Computed values

Calculations on cubic RbBH$_{4}$ in F$\bar{4}$3m, No. 216 with HSE06+D3 yield a calculated energy band gap of 7.3 eV. Calculations on BaLiB$_{9}$O$_{15}$ in R$\bar{3}$c, No. 167 with r2SCAN0 yield a calculated energy band gap of 8.4 eV. With B3LYP, we obtain for Ag$_{8}$GeS$_{6}$ in Pna2$_{1}$, No. 33 (remark: it relaxed far from the starting structure) a calculated energy band gap of 1.8 eV. Measurements on Ag8GeS6 (Pna21) find a band gap of 1.4 eV (single crystal). With r2SCAN+D3, we obtain for CdI2-type SnSe$_{2}$ a calculated energy band gap of 0.9 eV. Experiment gives it a band gap of 1.02 eV. Calculations on FeTe$_{2}$O$_{5}$Br in P2$_{1}$/c, No. 14 with r2SCANh yield a calculated energy band gap of 2.6 eV. With PBE0, we obtain for pyrite-type SiAs$_{2}$ in Pa$\bar{3}$, No. 205 a calculated energy band gap of 0.0 eV. Calculations on Sc$_{2}$CdS$_{4}$ thiospinel with revPBE+D3 yield a calculated energy band gap of 1.0 eV. In the lab, it shows a band gap of 2.3 eV (spinel). Calculations on KAg2PS4 in I-42m with r2SCAN0 yield a calculated energy band gap of 3.3 eV. When it is measured, the band gap is 2.92 eV (powder, optical absorption edge). Calculations on CuP2 in P21/c (on the r2SCAN structure) with r2SCANh yield a calculated energy band gap of 1.5 eV. Measurements on it find a band gap of 1.51 eV (optical absorption edge at room temperature). Calculations on Na2SiO3 in Cmc21 with revTPSS yield a calculated energy band gap of 4.1 eV. Calculations on LiNiPO4 in Pnma with B3LYP yield a calculated energy band gap of 5.2 eV. When LiNiPO4 (Pnma) is measured, the optical gap is 5.1 eV (powder, main absorption edge in diffuse reflectance). With vdW-DF3-opt2, we obtain for Cu$_{4}$KAsS$_{4}$ in P2$_{1}$, No. 4 a calculated energy band gap of 1.2 eV. With LC-ωPBE, we obtain for RbPSe6 in Pca21 (on the r2SCAN+rVV10 structure) a calculated energy band gap of 7.3 eV. With LAK, we obtain for Ba3ThSe7 in Imm2 (on the r2SCAN+rVV10 structure) a calculated energy band gap of 1.4 eV. Calculations on Ta$_{2}$MgBa$_{3}$O$_{9}$ in P$\bar{3}$m1, No. 164 (on the r2SCAN structure) with PBEsol with its own U and V yield a calculated energy band gap of 4.2 eV. With r2SCANh, we obtain for ScSI in Pmmn, No. 59 a calculated energy band gap of 2.8 eV. With HISS, we obtain for In$_{2}$Zn$_{3}$S$_{6}$ in P3m1, No. 156 (on the r2SCAN+rVV10 structure) a calculated energy band gap of 1.1 eV. Experimentally, In2Zn3S6 (P3m1) has an optical gap of 2.74 eV (extrapolated as for an indirect gap, at room temperature, by diffuse reflectance, on a powder). With r2SCAN+rVV10, we obtain for Na2MoO4 in Fd-3m a calculated energy band gap of 4.9 eV. As measured, it has an optical gap of 4.57 eV (absorption edge from [F(R)hv]^2 plot, UV-Vis diffuse reflectance). With B3LYP, we obtain for tetragonal AuCsI$_{3}$ perovskite a calculated energy band gap of 2.0 eV. Measurements on it find a band gap of 1.31 eV. Calculations on B4C in Cm (on the r2SCAN structure) with QSGW yield a calculated energy band gap of 4.3 eV. Experimentally, B4C (icosahedral, R-3m) has a band gap of 2.0 eV. Calculations on AgCd2GaS4 in Pmn21 (on the r2SCAN structure) with G0W0 from r2SCAN yield a calculated energy band gap of 2.5 eV. Experiment gives AgCd2GaS4 (Pmn21) an optical gap of 2.15 eV (orthorhombic, 300 K). Calculations on Th3N4 in R-3m with PBEsol yield a calculated energy band gap of 1.3 eV. In experiments on it, the band gap is 1.7 eV. Calculations on NbCuCs$_{2}$Se$_{4}$ in Fddd, No. 70 with optB86b-vdW yield a calculated energy band gap of 1.7 eV. Calculations on jalpaite CuAg$_{3}$S$_{2}$ (on the r2SCAN structure) with G0W0 from r2SCAN yield a calculated energy band gap of 1.0 eV. As measured, it has a band gap of 1.05 eV (tetragonal, 298 K, direct, approximate value). Calculations on zircon-type ScPO$_{4}$ with HSEsol yield a calculated energy band gap of 6.8 eV. In the lab, ScPO4 (I41/amd) shows an optical gap of 7.0 eV (single crystal, excitonic). With DD-RSH-CAM with spin-orbit coupling, we obtain for Na$_{2}$Zn$_{3}$Se$_{4}$O$_{12}$ in C2/c, No. 15 (on the r2SCAN structure) a calculated energy band gap of 7.0 eV. With LC-ωPBE, we obtain for α-InCl in P213 (on the r2SCAN+rVV10 structure) a calculated energy band gap of 6.8 eV. With r2SCAN, we obtain for CeNaP$_{2}$Se$_{6}$ in P2$_{1}$/c, No. 14 a calculated energy band gap of 1.0 eV. Calculations on SbSBr in Pnma, No. 62 (on the r2SCAN+rVV10 structure) with HSE06 yield a calculated energy band gap of 2.4 eV. When it is measured, the optical gap is 2.22 eV (optical absorption). Calculations on Bi$_{2}$Ge$_{3}$O$_{9}$ in P6$_{3}$/m, No. 176 with PBE yield a calculated energy band gap of 3.0 eV. With HSEsol, we obtain for Ba3V2O8 in R-3m a calculated energy band gap of 5.5 eV. Experimentally, Ba3V2O8 (R-3m) has an optical gap of 4.0 eV (rhombohedral, fundamental absorption boundary, optical absorption). Calculations on phenacite-type Zn$_{2}$GeO$_{4}$ with revPBE+D3 yield a calculated energy band gap of 2.1 eV. In the lab, Zn2GeO4 (R-3) shows a band gap of 4.6 eV (willemite).